Simulation summary

Within r2SCAN meta-GGA, CuInSn₂O₆ (Amm2) is found to have a computed band gap of 0.00 eV.
Na₂GeO₃ (Cmc2₁) (under an applied pressure of 15 GPa) was studied in HSE06@PBE, where its computed smallest direct gap equals 5.543 eV.
Within GFN1-xTB (tight binding), Zr2Pt3S2Se8 (P-3m1) (remark: doubtful: it relaxed to a cell whose proportions differ from the given one's by over 8%) is found to have a volume of 20.0 Å³/atom.
Within DFT (PBE), Rb₄HCl₃ (P4/mmm) is found to have a volume of 35.6 Å³/atom.
Within PW91, GeSn₆C (Pm) is found to have a computed band gap of 0.00 eV.
α-MoGe₂ (+2.4% uniaxial strain parallel to [100]) was studied in DFT (PBEsol), where its unit-cell edge length a equals 6.475 Å, its length of lattice vector b equals 3.409 Å, its lattice constant c equals 8.518 Å, its density ρ equals 8.522 g/cm^3, its average nearest-neighbor distance equals 2.588 Å and its shortest bond length from Mo to its first coordination sphere equals 2.560 Å. As measured, MoGe2 (Pnma) has a = 6.343, b = 3.451, c = 8.582 Å (diffraction, on the paper's own axes). As measured, unstrained MoGe2 (β, MoSi2 type, I4/mmm) has a density of 8.91 g/cm³ (calculated from X-ray cell).
LaNi₄Cu (P6̄m2) was studied in SCAN, where its DOS within ~0.2 eV of E_F equals 0.719 states/eV per atom, its spin polarization near E_F equals -53.34 % and its largest atomic spin magnetic moment equals 0.301 Bohr magnetons.
Within SCAN, NaCl is found to have a computed band gap of 5.97 eV. Measurements on NaCl (Fm-3m) find a band gap of 8.5 eV (NaCl structure, approximate value).
Be₂AsI (P3m1) was studied in r2SCAN+D3(BJ), where its lowest optical-branch frequency at the BZ center (negative for an imaginary mode) equals 57.46 1/cm.
Na₆ZnCd₂ (C2/m) was studied in PET-MAD-S 1.6 (machine-learned potential), where its lowest optical-branch frequency at the BZ center (negative for an imaginary mode) equals 36.03 1/cm.
Within PBE0@PBE, In₂GaAlO₆ (Cm) is found to have a computed band gap of 3.70 eV.
Within optB88-vdW, NbMoSSe₃ (P3m1) is found to have a volume of 21.5 Å³/atom.
GaAl₂ (I4/mmm) was studied in DFT (PBEsol) (remark: doubtful: the k-mesh, or the interpolation on it, may be too coarse), where its volume equals 16.6 Å³/atom.
Within DFT (PBEsol), Ga3AsSb2 (I-4m2) (-2.4% uniaxial strain along [001]) is found to have a volume of 26.3 Å³/atom.
Within GW (G0W0@PBE), tetragonal ZrO₂ (+1.2% uniaxial strain parallel to [001]) is found to have a computed band gap of 5.57 eV. When unstrained ZrO2 (tetragonal, P42/nmc) is measured, the band gap is 5.8 eV.
LiPSe₂ (C2/m) was studied in r2SCAN+D3(BJ), where its incompressibility equals 24 GPa.